Simulation summary

Compound; Space group; Case; Theory; Remark; Result; measured
Cs2MoOF5; I4mm; -2.4% biaxial strain in the (001) plane; PBEsol0; -; "largest local magnetic moment (spin contribution) 0.524 μ_B; strain energy 1.826 meV per atom; average of the two in-plane principal stresses (tension taken as positive) -0.601 GPa"; -
1T-Gd2CCl2; P-3m1; -; r2SCAN+D3(BJ); -; largest local magnetic moment (spin contribution) 6.993 μ_B; -
Cr1 Li3 Mo2 O6; C2/m; -; r2SCAN meta-GGA; "not the ground state; doubtful"; largest local magnetic moment (spin contribution) 2.294 μ_B; -
Ca2 Mn1 O6 Zr1; Fm-3m; cell parameters taken from Sr2ZrMnO6; MS-B86bl; -; largest local magnetic moment (spin contribution) 2.747 μ_B; -
Cl3 Mn1 Na1; R-3; -; DFT (PBEsol); -; largest local magnetic moment (spin contribution) 4.446 μ_B; -
CuV2O6; P-1; +1% uniaxial strain along [001], other dimensions held; r2SCAN+rVV10; -; largest local magnetic moment (spin contribution) 0.679 μ_B; unstrained CuV2O6 (triclinic, P-1): ordered moment 0.7 μB (for Cu, 0 K, powder neutron diffraction with NMR extrapolation)
F6 Tl2 V1; Fm-3m; uniaxially strained by +1.6% along [111]; sX-LDA; -; largest local magnetic moment (spin contribution) 1.036 μ_B; -
Cr1 Cu1 O2; Cmcm; uniaxially strained by -1.5% along [100]; B3PW91; -; largest local magnetic moment (spin contribution) 2.814 μ_B; unstrained Cr1 Cu1 O2 (R-3m): ordered moment 2.8 μB (single crystal, for Cr, 5 K, neutron diffraction)